DFT results

## ZrAuIn (space group F-43m)
DFT (r2SCAN) results
formation energy: -0.6 eV per atom

## LiNbSeS (space group R3m, no. 160)
r2SCAN+rVV10 results
formation energy: -1.4 eV per atom

## cristobalite-type boron arsenate (space group I-4, no. 82)
r2SCAN+rVV10 results
formation energy: -1.9 eV per atom

## AlZr4S8 (space group R-3m, no. 166)
DFT (r2SCAN) results
formation energy: -1.6 eV per atom

## Li7Nb9O18 (space group Cm)
DFT (r2SCAN) results
formation energy: -2.6 eV per atom

## MgHg2 (space group P-3m1, no. 164)
r2SCAN+U+rVV10 results
formation energy: -0.1 eV per atom
experimental value: MgHg2 (I4/mmm): formation enthalpy = -60.5 kJ/mol (298 K, Knudsen effusion mass spectrometry)

## NaSr2LaBe8N8 (space group P422)
DFT (r2SCAN) results
formation energy: -1.2 eV per atom

## LuBiO4 (space group I4_1/amd, no. 141)
r2SCAN+rVV10 results
formation energy: -2.0 eV per atom

## Mn2Fe2Rh5Hg3 (space group Cmme)
DFT (r2SCAN) results
formation energy: -0.2 eV per atom

## Ba2Pd3Ag8Cd6 (space group R-3m, no. 166)
DFT (r2SCAN) results
formation energy: -0.3 eV per atom

## La3Tl2 (space group P42/mnm)
DFT (r2SCAN) results
formation energy: -0.4 eV per atom

## KMn2F5 (space group Cmmm, no. 65)
r2SCAN+U results
formation energy: -3.0 eV per atom

## AlGeSe (space group P-3m1, no. 164)
r2SCAN+rVV10 results
formation energy: -0.6 eV per atom

## Co2Sn5 (space group C2/c, no. 15)
DFT (r2SCAN) results
formation energy: 0.2 eV per atom

## SrAgCuSiSe4 (space group I-4)
hybrid DFT (HSE06) results
formation energy: -0.9 eV per atom

## CaSnN2 (space group Pna2_1, no. 33)
r2SCAN+rVV10 results
formation energy: -0.6 eV per atom

## SrSnF6 (space group R-3)
DFT (r2SCAN) results
formation energy: -3.3 eV per atom

## PbCu16Ga16Se16S15 (space group P2, no. 3)
r2SCANh results
formation energy: -0.6 eV per atom

## cubic perovskite SrTaO3 (space group Pm-3m)
r2SCAN+rVV10 results
formation energy: -3.2 eV per atom

## hexagonal lanthanum oxysulfide (space group P-3m1, no. 164)
r2SCAN+rVV10 results
formation energy: -3.5 eV per atom
experimental value: formation enthalpy = -1724 kJ/mol, or -3.573 eV/atom (powder, average of compiled experimental values)

## ordered NaSn1.5Ge0.5As2 (space group Cm, no. 8)
r2SCAN+rVV10 results
formation energy: -0.3 eV per atom

## Cs2LiY3Se6 (space group P321, no. 150)
r2SCAN+rVV10 results
formation energy: -2.0 eV per atom

## Ni30OsSi9 (space group Cm)
DFT (r2SCAN) results
formation energy: -0.4 eV per atom

## Zn8Ge6IrTaO24 (space group P-1, no. 2)
r2SCANh results
formation energy: -1.7 eV per atom

## In4Se3S3 (space group P3m1)
r2SCAN+rVV10 results
formation energy: -0.7 eV per atom

## RhIr4 (space group I4/m)
DFT (PBEsol) results
formation energy: 0.0 eV per atom

## Sc2Zr3C3O3 (space group P21/m)
DFT (r2SCAN) results
formation energy: -2.1 eV per atom

## KSr4Au2Si2Cl3 (space group R-3m, no. 166)
r2SCAN+rVV10 results
formation energy: -1.5 eV per atom

## Sc4Zr5C8 (space group P-1, no. 2)
DFT (r2SCAN) results
formation energy: -0.8 eV per atom

## VO(AsO4) (vanadyl arsenate) (space group P4/nmm, no. 129)
r2SCAN+rVV10 results
formation energy: -1.9 eV per atom

## CuMnVO4 (space group Cmcm, no. 63)
r2SCAN+U results
formation energy: -1.9 eV per atom

## Ni20Sn3B6 (space group Fm-3m, no. 225)
DFT (r2SCAN) results
formation energy: -0.2 eV per atom